{"compound": "cubic SnFe3", "space_group": "#221", "method": "LDA", "magnetic moment [μB per atom]": 1.58, "measured": "SnFe3 (P63/mmc): saturation moment per atom = 1.7 μB (single crystal, 2 K, SQUID magnetometry)"}
{"compound": "tetragonal K2CaBr4", "space_group": "#139", "system": "at the lattice parameters of Rb2CaBr4", "method": "DD-PBE0", "calculated lowest direct band-gap energy E_dir [eV]": 6.867}